Task: estimate the r2SCAN result for Ta2CoAgCu4 in P21/m (2 + 2 superlattice).
Answer: density 12.00 g cm⁻³, average nearest-neighbor distance 2.539 Å, cell parameter a 4.603 Å, length of lattice vector b 4.347 Å, c-axis lattice parameter 10.83 Å and β (conventional cell) 91.10 deg

Task: estimate the PBEsol result for orthorhombic SnPbBiSbO4Cl2 in Amm2 (1/1 superlattice).
Answer: harmonic average of the effective mass of holes over crystal directions 1.903 m0

Q: What does r2SCAN give for tetragonal ordered Ta0.25Nb0.75Co in I4mm?
A: The density is 10.23 g cm⁻³, the average nearest-neighbor distance is 2.514 Å, the cell parameter a is 4.449 Å, the c-axis lattice parameter is 11.41 Å and the avg. distance from Co to its 9 NNs is 2.601 Å.

Q: What does M08-SO give for tetragonal BaSrCd2Bi2H2 in P4mm (1/1 superlattice)?
A: The strong-absorption edge at α = 10 × 10⁴ cm⁻¹ is 3.693 eV, the optical reflectivity at a wavelength of 589 nm is 25.33 %, the refractive index at 589 nm is 3.026, the refractive index at 193 nm is 2.004 and the optical constant k at λ = 193 nm is 3.025.

Q: What does PBEsol give for hexagonal ordered Ta0.5Nb0.5B2 in P6/mmm (1/1 superlattice)?
A: The theoretical electronic band gap is 0.00 eV.

Q: What does LDA give for CsCl-type RuAl (remark: doubtful: it includes the strain energy of another functional's geometry)?
A: The ΔEf is -0.64 eV/atom.
When it is measured, the formation enthalpy is -120 kJ/mol.

Q: What does PET-OMat-S (machine-learned potential) give for Ni3Sb in Pm-3m?
A: The average volume per atom is 12.9 Å³ per atom.
As measured, Ni3Sb (Pmmn) has a volume of 13.02 Å³/atom (diffraction).

Q: What does PBEsol give for orthorhombic MoWCo8Pt2 in Pmn21 (2/2 superlattice)?
A: The magnetic moment per atom is 0.45 μB/atom.